barium strontium tin oxide Ba<sub>4</sub>SrSn<sub>11</sub>O<sub>16</sub> (No. 6) by r2SCANh => computed band gap in the presence of spin-orbit coupling 2.80 eV, theoretical density 5.83 g/cm3, signed distance to the hull of all other phases (positive above) 96 meV atom⁻¹
Li2CdGeS4 (Pmn21) by r2SCAN => V/N 21.3 Å3/atom [lab value: volume 21.10 Å³/atom (296 K, diffraction)]
Ta5W4 (I4/mmm) by r2SCAN => surface energy γ of the lowest-energy face in its most stable termination 2.62 J/m^2, work function of the most stable termination of the lowest-energy surface 4.97 eV
Sc<sub>8</sub>CN<sub>3</sub> (No. 166), (01-15) face by r2SCAN => surface formation energy 1.52 J/m^2
Li<sub>2</sub>TeI<sub>6</sub> (No. 148) by HSE06 => computed energy band gap 2.60 eV
strontium rhodium boride Sr<sub>3</sub>Rh<sub>8</sub>B<sub>6</sub> (No. 69) by r2SCAN => modulus of rigidity 93 GPa, Young's modulus of elasticity 237 GPa
Cu-Au-Al compound Cu<sub>5</sub>Au<sub>4</sub>Al (No. 83) by r2SCAN => computed energy band gap 0.00 eV
half-Heusler CoNbSb (No. 216), (110) face by the study of adsorption in BEEF-vdW (on RPBE's structures) => standard deviation of the hydrogen adsorption energy over the BEEF-vdW ensemble 0.06 eV, Bayesian error estimate for the OH adsorption energy (BEEF-vdW) 0.21 eV, Bayesian error estimate (BEEF-vdW) for the difference in hydrogen and OH adsorption energies 0.18 eV
Sb2Se3 (P-31m), (0001) surface by r2SCAN => VBM depth below vacuum 4.97 eV [lab value: Sb2Se3 (orthorhombic, Pbnm setting, Pnma): ionisation energy 5.13 eV ((100) face, XPS valence band edge and secondary electron cut-off)]
AlZnSbTe (No. 156) by HSE06+D3 => computed energy band gap 1.54 eV
Rb-In compound RbIn (No. 166) by r2SCAN => bulk modulus B<sub>0</sub> 5 GPa
Sm-Mg-Co compound SmMgCo (No. 63), (010) face by r2SCAN => surface formation energy 0.82 J/m^2
Mg2Au3 (I4/mmm) by r2SCAN => theoretical density 12.14 g/cm3, signed distance to the hull of all other phases (positive above) -4 meV atom⁻¹, cohesive energy (E<sub>coh</sub>) 3.27 eV/atom, DOS at E<sub>F</sub> 0.25 per eV per atom
Pa<sub>2</sub>CCl<sub>2</sub> (No. 166) by r2SCAN+D4 => bulk modulus B<sub>0</sub> 40 GPa
Ca-Pd compound CaPd<sub>5</sub> (No. 191), (21-30) face by r2SCAN => surface formation energy 1.43 J/m^2
hafnium nitride Hf<sub>2</sub>N (No. 136), (110) face by r2SCAN => H<sub>2</sub> adsorption energy ΔE<sub>ads</sub> in the molecular state from r2SCAN -0.34 eV
SrSb2P (C2/m) by r2SCAN+rVV10 => elongation of the Wulff polyhedron 1.08, flatness of the minimum-surface-energy crystal shape 1.135, fraction of the Wulff shape covered by the predominant {hkl} family 43 %, Wulff-shape surface energy Σγ_hkl A<sub>hkl</sub>/ΣA_hkl 0.54 J/m^2, formation energy ΔE<sub>f</sub> for a 5 nm crystallite -0.450 eV/atom, equilibrium morphology sphericity 0.91
samarium lutetium oxide SmLuO<sub>3</sub> (No. 62) by r2SCAN => bulk modulus B<sub>0</sub> 161 GPa
CoNi7Si8 (P-1), (110) surface, no spin by PBEsol => E<sub>vac</sub> − E<sub>F</sub> 5.11 eV
LaCu (Cmcm), (150) surface by r2SCAN => surface formation energy 0.87 J/m^2
AgMgGaSe3 (C2221) by G0W0 from r2SCAN (with r2SCAN's spin-orbit coupling added) => computed lowest direct energy gap at the G0W0 level including spin–orbit interaction 2.29 eV, smallest vertical gap minus band gap by single-shot GW including spin-orbit effects 0.00 eV
Ta<sub>2</sub>Nd<sub>2</sub>O<sub>7</sub>Cl<sub>2</sub> (No. 12) by r2SCAN => separation between the STH level and the top of the valence band 1.59 eV, STH binding energy 0.51 eV
bismuth scandium sulfide BiScS<sub>3</sub> (No. 161) by HSE06 => computed energy band gap 2.43 eV
GaCa<sub>2</sub>PN<sub>4</sub> (No. 31) by r2SCAN => net magnetic moment μ 0.00 μ_B/atom